Calculations on PbGe (P63mc) with GGA-PBEsol yield an elastic constant C33 of 77.03 GPa, an elastic constant C44 of 16.83 GPa, a Poisson's ratio (Hill average) of 0.301, a longitudinal speed of sound in a polycrystal of 3.034 km/s, a transverse speed of sound in a polycrystal of 1.620 km/s and an elastic Debye temperature of 170.6 K.
Calculations on GeCdS2 (P4/mmm) with rVV10 yield an elastic constant C33 of 136.5 GPa and an elastic constant C44 of 29.08 GPa.
With GFN1-xTB (tight binding), we obtain for TaSi3C4 (P3m1) an elastic constant C33 of 367.6 GPa, an elastic constant C44 of 63.39 GPa, a Poisson's ratio (Hill average) of 0.283, a longitudinal speed of sound in a polycrystal of 7.425 km/s, a transverse speed of sound in a polycrystal of 4.082 km/s and an elastic Debye temperature of 593.3 K.
With GGA-PBEsol, we obtain for YAlN2 (P3m1) an elastic constant C33 of 206.1 GPa, an elastic constant C44 of 35.07 GPa, a Poisson's ratio (Hill average) of 0.360, a longitudinal speed of sound in a polycrystal of 6.780 km/s, a transverse speed of sound in a polycrystal of 3.168 km/s and an elastic Debye temperature of 439.7 K.
Calculations on AlBN2 (P3m1) with GGA-PBEsol yield an elastic constant C33 of 639.5 GPa, an elastic constant C44 of 118.6 GPa, a Poisson's ratio (Hill average) of 0.264, a Vickers hardness (empirical estimate) of 21.38 GPa, a longitudinal speed of sound in a polycrystal of 11.53 km/s and a transverse speed of sound in a polycrystal of 6.524 km/s.
With GGA-PBE, we obtain for HgZn (P4/mmm) an elastic constant C33 of 92.02 GPa, an elastic constant C44 of 6.27 GPa, a Poisson's ratio (Hill average) of 0.437, a longitudinal speed of sound in a polycrystal of 2.158 km/s, a transverse speed of sound in a polycrystal of 0.721 km/s and an elastic Debye temperature of 89.38 K.
Calculations on Mg2PCl (R3m) with GGA-PBEsol yield an elastic constant C33 of 30.82 GPa, an elastic constant C44 of 10.38 GPa, a Poisson's ratio (Hill average) of 0.347, a longitudinal speed of sound in a polycrystal of 4.990 km/s, a transverse speed of sound in a polycrystal of 2.415 km/s and an elastic Debye temperature of 277.1 K.
With r²SCAN, we obtain for Pb3S2Se (P-3m1) an elastic constant C33 of 84.39 GPa, an elastic constant C44 of 48.49 GPa, a Poisson's ratio (Hill average) of 0.265, a longitudinal speed of sound in a polycrystal of 3.613 km/s, a transverse speed of sound in a polycrystal of 2.042 km/s and an elastic Debye temperature of 224.5 K.
Calculations on NaLaHf2O6 (P4/mmm) (at 12 GPa) with revPBE+U yield an elastic constant C33 of 405.0 GPa and an elastic constant C44 of 55.38 GPa.
Calculations on rutile SnO2 (P42/mnm) with GGA-PBE yield an elastic constant C33 of 374.4 GPa, an elastic constant C44 of 84.35 GPa, a Poisson's ratio (Hill average) of 0.289, a longitudinal speed of sound in a polycrystal of 6.544 km/s, a transverse speed of sound in a polycrystal of 3.565 km/s and an elastic Debye temperature of 508.5 K. Measurements on it find a C33 of 449.6 GPa (single crystal), a C44 of 103.7 GPa (single crystal), a Poisson's ratio of 0.291 (polycrystal, 293 K), a longitudinal speed of sound of 6.91 km/s (polycrystal, ultrasonic), a transverse speed of sound of 3.75 km/s (rutile, polycrystal) and a Debye temperature of 554.8 K (rutile, 298 K, from elastic constants, Hill average of measured single-crystal constants).
Calculations on 1T-ZrSe2 (on the lattice of SnSe2) with vdW-DF-cx yield an elastic constant C33 of 43.96 GPa, an elastic constant C44 of 14.29 GPa and a Poisson's ratio (Hill average) of 0.202.
With r²SCAN, we obtain for Y3InN4 (I4/mmm) an elastic constant C33 of 295.9 GPa, an elastic constant C44 of 120.8 GPa, a Poisson's ratio (Hill average) of 0.225, a longitudinal speed of sound in a polycrystal of 7.065 km/s, a transverse speed of sound in a polycrystal of 4.209 km/s and an elastic Debye temperature of 572.5 K.
With GGA-PBEsol, we obtain for LiTaO3 (P4/mbm) an elastic constant C33 of 525.4 GPa, an elastic constant C44 of 70.68 GPa, a Poisson's ratio (Hill average) of 0.226, a longitudinal speed of sound in a polycrystal of 6.606 km/s, a transverse speed of sound in a polycrystal of 3.928 km/s and an elastic Debye temperature of 576.8 K. In experiments on LiTaO3 (R3c), the longitudinal speed of sound is 6.19 km/s and the Debye temperature is 452 K (single crystal, diffraction). In experiments on LiTaO3 (trigonal, R3c), the Poisson's ratio is 0.207 (298 K, Hill average of single-crystal elastic constants) and the transverse speed of sound is 3.514 km/s (298 K, Hill average of single-crystal elastic constants).
Calculations on S (P3121) with PBEsol+D3 yield an elastic constant C33 of 128.8 GPa, an elastic constant C44 of 28.39 GPa, a Poisson's ratio (Hill average) of 0.251, a longitudinal speed of sound in a polycrystal of 3.978 km/s, a transverse speed of sound in a polycrystal of 2.293 km/s and an elastic Debye temperature of 275.6 K. Experiment gives S (amorphous, glassy) a Poisson's ratio of 0.379 (273 K). Experiment gives S (α, orthorhombic, Fddd) a Debye temperature of 527 K (298 K).
Calculations on Sc2InN3 (P-3m1) with LDA yield an elastic constant C33 of 402.7 GPa, an elastic constant C44 of 107.4 GPa, a Poisson's ratio (Hill average) of 0.247, a longitudinal speed of sound in a polycrystal of 8.059 km/s, a transverse speed of sound in a polycrystal of 4.670 km/s and an elastic Debye temperature of 686.0 K.
With optB88-vdW, we obtain for HfSnSe4 (P-3m1) an elastic constant C33 of 32.98 GPa and an elastic constant C44 of 7.94 GPa.
Calculations on theta-TaN (P-6m2) with GGA-PBE yield an elastic constant C33 of 806.0 GPa and an elastic constant C44 of 233.8 GPa.
With r²SCAN, we obtain for CdHgS2 (P-4m2) an elastic constant C33 of 69.91 GPa and an elastic constant C44 of 23.71 GPa.
With r²SCAN, we obtain for PbSiGe2 (P-4m2) an elastic constant C33 of 94.17 GPa, an elastic constant C44 of 41.58 GPa, a Poisson's ratio (Hill average) of 0.247, a longitudinal speed of sound in a polycrystal of 4.168 km/s, a transverse speed of sound in a polycrystal of 2.416 km/s and an elastic Debye temperature of 269.6 K.
With GGA-PBE, we obtain for TiSiC2 (P63mc) an elastic constant C33 of 354.4 GPa, an elastic constant C44 of 39.19 GPa, a Poisson's ratio (Hill average) of 0.316, a longitudinal speed of sound in a polycrystal of 8.940 km/s, a transverse speed of sound in a polycrystal of 4.639 km/s and an elastic Debye temperature of 678.6 K.
With GGA-PBEsol, we obtain for GeSi3 (P-4m2) an elastic constant C33 of 145.8 GPa, an elastic constant C44 of 71.59 GPa, a Poisson's ratio (Hill average) of 0.224, a Vickers hardness (empirical estimate) of 8.957 GPa, a longitudinal speed of sound in a polycrystal of 7.266 km/s and a transverse speed of sound in a polycrystal of 4.336 km/s.
With PBE+D3(BJ), we obtain for ReSSe (P-6m2) an elastic constant C33 of 72.86 GPa and an elastic constant C44 of 25.39 GPa.
With LDA, we obtain for γ-GaSe an elastic constant C33 of 28.79 GPa and an elastic constant C44 of 9.24 GPa.
With GGA-PBEsol, we obtain for NaAgF2 (P4/mmm) an elastic constant C33 of 102.9 GPa, an elastic constant C44 of 12.93 GPa, a Poisson's ratio (Hill average) of 0.388, a longitudinal speed of sound in a polycrystal of 4.042 km/s, a transverse speed of sound in a polycrystal of 1.728 km/s and an elastic Debye temperature of 241.8 K.
Calculations on Cd2MgF6 (P-3m1) with LDA yield an elastic constant C33 of 169.2 GPa, an elastic constant C44 of 57.97 GPa, a Poisson's ratio (Hill average) of 0.376, a longitudinal speed of sound in a polycrystal of 5.443 km/s, a transverse speed of sound in a polycrystal of 2.428 km/s and an elastic Debye temperature of 360.1 K.
With GGA-PBE, we obtain for Ruddlesden-Popper Ba2ZrO4 (I4/mmm) an elastic constant C33 of 180.5 GPa, an elastic constant C44 of 45.71 GPa, a Poisson's ratio (Hill average) of 0.274, a longitudinal speed of sound in a polycrystal of 5.561 km/s, a transverse speed of sound in a polycrystal of 3.105 km/s and an elastic Debye temperature of 397.1 K.
Calculations on WMoAgAl5 (P4/mmm) with LDA yield an elastic constant C33 of 298.6 GPa, an elastic constant C44 of 95.10 GPa, a Poisson's ratio (Hill average) of 0.252, a longitudinal speed of sound in a polycrystal of 6.308 km/s, a transverse speed of sound in a polycrystal of 3.635 km/s and an elastic Debye temperature of 487.8 K.
With GGA-PBE, we obtain for CdZn3Te4 (P3m1) an elastic constant C33 of 81.16 GPa and an elastic constant C44 of 15.84 GPa.
With GGA-PBEsol, we obtain for ZnO (P42/mnm) an elastic constant C33 of 237.8 GPa, an elastic constant C44 of 37.68 GPa, a Poisson's ratio (Hill average) of 0.378, a longitudinal speed of sound in a polycrystal of 5.791 km/s, a transverse speed of sound in a polycrystal of 2.562 km/s and an elastic Debye temperature of 371.5 K. In the lab, ZnO (P63mc) shows a longitudinal speed of sound of 6.4 km/s (300 K), a transverse speed of sound of 2.945 km/s (300 K) and a Debye temperature of 416 K. In the lab, ZnO (hexagonal, P63mc) shows a Poisson's ratio of 0.358 (polycrystal, 293 K).
With PBE+D4, we obtain for wurtzite CuI (P63mc) an elastic constant C33 of 83.15 GPa, an elastic constant C44 of 12.40 GPa, a Poisson's ratio (Hill average) of 0.351, a longitudinal speed of sound in a polycrystal of 3.337 km/s, a transverse speed of sound in a polycrystal of 1.601 km/s and an elastic Debye temperature of 177.3 K. Experiment gives CuI (F-43m) a Debye temperature of 168 K (polycrystal, calorimetric, adiabatic calorimetry from 5 K). Experiment gives CuI (zincblende, F-43m) a longitudinal speed of sound of 2.797 km/s (single crystal, 300 K, Hill average of single-crystal constants, ultrasonic pulse).
Calculations on NbSeTe (P-6m2) with PBE+D3(BJ) yield an elastic constant C33 of 74.60 GPa and an elastic constant C44 of 10.75 GPa.
Calculations on ZrSSe (P3m1) with optB88-vdW yield an elastic constant C33 of 40.11 GPa and an elastic constant C44 of 10.42 GPa.